First-principles data

r2SCANh run on TiCa4N4 (P-1, No. 2), [001] axis strained uniaxially by -3% finished: theoretical min. direct gap = 2.693 eV
WC run on Al4In2As5P (P3m1, No. 156) finished: theoretical min. direct gap = 0.852 eV
HSEsol run on Ca2Ga2O5 (Ima2), -2% biaxial strain in the (001) plane finished: theoretical min. direct gap = 4.192 eV
sX-LDA run on Ba2Zn2PBiO (Cm) finished: theoretical min. direct gap = 0.446 eV
GGA-PBEsol run on AgLuOSe (P4/nmm, No. 129) finished: theoretical min. direct gap = 0.871 eV
PBE0 run on RuO4 (C2/c, No. 15) finished: theoretical min. direct gap = 4.305 eV
DD-RSH-CAM run on Al2SSe2 (Cc, No. 9), [001] axis strained uniaxially by -0.5% finished: theoretical min. direct gap = 4.199 eV
MGGAC run on Bi2Se2Te (R3m), +1% biaxial strain in the (0001) plane finished: theoretical min. direct gap = 0.934 eV; vs experiment: unstrained Bi2Se2Te (alloy, R-3m): band gap 0.25 eV (ARPES at 10-80 K)
LDA run on Ga4Te2SeS (Pm, No. 6), [010] axis strained uniaxially by -1% finished: theoretical min. direct gap = 0.405 eV
r2SCAN+rVV10 run on C12H8AgN5O3 (C2, No. 5) finished: theoretical min. direct gap = 2.033 eV
LDA run on SiHI3 (P63), at 2 GPa finished: theoretical min. direct gap = 3.101 eV
TPSSh run on Hg2CdS2Se (Cmc2_1, No. 36) finished: theoretical min. direct gap = 0.681 eV
HSE run on NaC9H7O7 (P-1), -0.5% uniaxial strain along [001] finished: theoretical min. direct gap = 4.488 eV
LDA run on SbRhF6 (R-3, No. 148) finished: theoretical min. direct gap = 1.332 eV
r2SCAN+rVV10 run on Al4GaSc3N8 (Cm, No. 8), (010) plane strained biaxially by +2% finished: theoretical min. direct gap = 3.658 eV
HSE run on AgIn5SeS7 (R3m, No. 160), lattice parameters set to Sc5AgSeS7 values finished: theoretical min. direct gap = 1.239 eV